First-principles data

Crystal; Symmetry; System; measured; Theory; Remark; Result
O5Pb2Te; C2/m; -; O5Pb2Te (Cc): volume 14.62 Å³/atom (diffraction); SevenNet-l3i5 (machine-learned potential); -; volume 18.6 Å³ per atom
ordered In0.5Al0.5P0.5As0.5; R3m; sheared by +6.75% between the [1-100] and [0001] axes; -; DFT-PBE; -; "strain energy per atom 10.21 meV per atom; shear component of the stress tensor 1.912 GPa"
chromium(III) oxide chloride (CrOCl); -; freestanding sheet, isotropic in-plane strain of +2.4%; -; DFT-PBEsol; -; "nearest-neighbor distance averaged over all atoms 2.110 angstrom; vertical distance between the top and bottom atoms 4.947 angstrom; smallest first-neighbour distance of oxygen 2.007 angstrom; largest O–ligand distance in the first coordination shell 2.027 angstrom"
body-centered cubic wolfram; -; -0.5% (110) biaxial strain; -; SevenNet-l3i5 (machine-learned potential); -; "strain energy per atom 0.997 meV per atom; ⟨σ_∥⟩ (tension positive) -1.978 GPa"
PbSi5N8; R-3m; -; -; DFT (r2SCAN); -; effective mass of electrons 0.30 m0
ordered ScRuAs0.5P0.5; P-6; -; -; DFT (LDA); -; volume 14.9 Å³ per atom
Sn3C (tin carbide); R3m; -; -; optB86b-vdW; -; "DOS at the Fermi level 0.411 states/eV per atom; average v_F 9.224 10⁵ m/s"
alpha-trisilicon tetranitride; -; -1.5% (11-20) biaxial strain; unstrained Si3N4 (P31c): volume 10.49 Å³/atom (diffraction); PET-OMat-S (machine-learned potential); -; volume 10.5 Å³ per atom
ordered PbZr0.5Ti0.5O3; P4mm; -; -; hybrid DFT (HSE06); -; computed direct gap E_g,dir 3.277 eV
ordered Sc0.5In0.5N; P4/mmm; -; -; DFT-PBEsol; -; computed direct gap E_g,dir 0.883 eV
ordered Na0.5Li0.5AlS2; C2221; -; -; MACE-MPA-0 (machine-learned potential); -; softest optical mode frequency at q = 0 (negative if unstable) 28.43 cm⁻¹
alpha′-CoFe; -; -; saturation moment per atom 2.4 μB (nearly complete atomic order); SCAN; -; net magnetization 2.42 μB/atom
MoIr3 intermetallic; Pm-3m; -; MoIr3 (P63/mmc): volume 14.29 Å³/atom (diffraction); DFT-PBE; -; volume 14.6 Å³ per atom
HfZrN2; P-6m2; +1.5% biaxial strain in the (0001) plane; -; DFT-PBE; -; volume 12.2 Å³ per atom
H2Mg2O5Si; Imm2; -; -; MACE-MPA-0 (machine-learned potential); -; bulk modulus B 69 GPa
N5Sb3; Imm2; -; -; PET-OMat-S (machine-learned potential); "doubtful: it relaxed to a cell whose proportions differ from the given one's by over 8%; without LO-TO splitting"; highest phonon wavenumber at q = 0 (without LO–TO splitting) 811 cm⁻¹
GeO6Si2; C222; (001) in-plane biaxial strain of +2%, no out-of-plane cell relaxation; -; DFT-PBE; -; "strain energy per atom 8.184 meV per atom; ⟨σ_∥⟩ (tension positive) 4.677 GPa"
CdSeSiTe2; R3m; -; -; DFT (LDA); doubtful: the k-mesh, or the interpolation on it, may be too coarse; density of electronic states g(E) within roughly 0.2 eV on either side of the Fermi level 0.385 states/eV per atom
Cd4SeTe5Zn2; Pmm2; -; -; DFT-PBEsol; -; softest optical mode frequency at q = 0 (negative if unstable) 28.62 cm⁻¹
bismuth monotelluride (BiTe); P-3m1; -; a = 6.47 Å (298 K), density 8.16 g/cm³ (tsumoite, natural mineral, directly measured); PBE+D3(BJ); -; "lattice constant a 4.418 angstrom; lattice constant c 23.78 angstrom; theoretical density 8.343 g/cc; nearest-neighbor distance averaged over all atoms 3.098 angstrom; smallest first-neighbour distance of bismuth 3.058 angstrom; largest Bi–ligand distance in the first coordination shell 3.245 angstrom"
Rb2InVF6 (rubidium indium vanadium fluoride); P-1; -; -; PBE+U; -; E_form -2.92 eV per atom
Tm2YFe13B2; P6/mmm; -; -; DFT-PBE; -; E_form -0.18 eV per atom
IrCu6Al intermetallic; R-3m; -3% (0001) biaxial strain; -; DFT (LDA); -; computed band-gap energy 0.00 eV
NbReB (niobium rhenium boride); Fmmm; -; -; WC; -; density of electronic states g(E) within roughly 0.2 eV on either side of the Fermi level 0.665 states/eV per atom